Simulation summary

YAg2P2 in I4/mmm by PET-OMat-S (machine-learned potential) (remark: without LO-TO splitting) → ω_max(Γ) 278 cm^-1
ZrWMo4N6 in P3m1, #156 by PET-MAD-S 1.6 (machine-learned potential) (remark: without LO-TO splitting) → ω_max(Γ) 570 cm^-1
Co2AgAl in P-6m2, #187 by MACE-MPA-0 (machine-learned potential) (remark: without LO-TO splitting) → ω_max(Γ) 286 cm^-1
AlB2P2Sb in P3m1, #156, at 2.5 GPa by DFT (PBE) (remark: without LO-TO splitting) → ω_max(Γ) 713 cm^-1
4H-zinc monoselenide by PET-OMAD-S (machine-learned potential) (remark: without LO-TO splitting) → ω_max(Γ) 234 cm^-1; vs measured: ZnSe (zinc blende, F-43m): highest zone-centre phonon = 205 cm⁻¹ (powder, 300 K, Raman scattering)
In5PAs3Sb in R3m, #160 by GFN1-xTB (tight binding) (remark: without LO-TO splitting) → ω_max(Γ) 320 cm^-1
SrAl4 in I4/mmm, #139, +1.6% biaxial strain in the (100) plane by PET-MAD-S 1.6 (machine-learned potential) (remark: without LO-TO splitting) → ω_max(Γ) 339 cm^-1
FeTaSe4, nanosheet, +3.6% uniaxial strain along a shortest lattice vector by PET-MAD-S 1.6 (machine-learned potential) (remark: without LO-TO splitting) → ω_max(Γ) 308 cm^-1
L12-ordered Fe3Pt, at 3 GPa by MEAM (force field) (remark: without LO-TO splitting) → ω_max(Γ) 239 cm^-1
gallium monophosphide in R-3m, #166, -2.4% biaxial strain in the (10-10) plane by DFT (PBE) (remark: without LO-TO splitting) → ω_max(Γ) 471 cm^-1; vs measured: unstrained GaP (F-43m): highest zone-centre phonon = 364.8 cm⁻¹ (far-infrared ellipsometry)
CoAl2 in P-3m1, at 2 GPa by EAM (force field) (remark: without LO-TO splitting) → ω_max(Γ) 362 cm^-1
K3ClI2 in P-3m1, #164, +1.2% biaxial strain in the (11-20) plane by r2SCAN meta-GGA (remark: without LO-TO splitting) → ω_max(Γ) 151 cm^-1
Co2ZrSi2 in I4/mmm, -2.25% uniaxial strain along [110] by SevenNet-0 (machine-learned potential) (remark: without LO-TO splitting) → ω_max(Γ) 451 cm^-1
Y3In2N5 in R-3m, #166 by DFT (PBE) (remark: without LO-TO splitting) → ω_max(Γ) 552 cm^-1
molybdenum(IV) selenide, nanosheet, +2% biaxial strain in its plane by DFT (PBEsol) (remark: without LO-TO splitting) → ω_max(Γ) 350 cm^-1
MgHg2N2 in I4/mcm, #140 by PET-OMat-S (machine-learned potential) (remark: without LO-TO splitting) → ω_max(Γ) 624 cm^-1